Computed values

Crystal & Space group & Case & Method & Remark & Result & experiment \\
\hline
InAlGa2S6 & Cm & +1.5% uniaxial strain along [010], other dimensions held & PBEsol & - & energy relative to the unstrained cell 1.813 meV/atom; uniaxial stress, positive in tension 2.088 GPa & - \\
W4Se5Te3 & Cm & - & PBEsol & doubtful: it includes the strain energy of another functional's geometry & formation energy -0.30 eV/atom & - \\
2H delafossite copper gallium oxide & - & -1.5% biaxial strain in the (0001) plane, other dimensions held & PBE & - & calculated smallest direct gap 1.579 eV & CuGaO2 (Pna21): optical gap 1.47 eV (at an unstated temperature, by diffuse reflectance, on a powder) \\
arsenic(III) iodide & R-3 & at 1 GPa & r2SCAN & - & hole mass (harmonic mean over directions) 0.903 m_e & - \\
Zn4S2SeTe & Pmm2 & -3% biaxial strain in the (010) plane, other dimensions held & HSE06@PBE & - & calculated band gap 2.22 eV & - \\
LiInO2 & P4/mmm & at 20 GPa & vdW-DF2 & - & lowest optical phonon at the zone centre (negative if imaginary) -398.1 cm⁻¹ & - \\
Pt6Ge2Si & P-62m & +1% uniaxial strain along [1-100] & PBE & - & density of states within about 0.2 eV of the Fermi level 0.223 states/eV per atom; energy relative to the unstrained cell 0.409 meV/atom; uniaxial stress, positive in tension 0.835 GPa & - \\
Sr2NbZrS2O4 & I4/m & - & MACE-MPA-0 (machine-learned potential) & without LO-TO splitting & highest zone-center phonon 621 cm-1 & - \\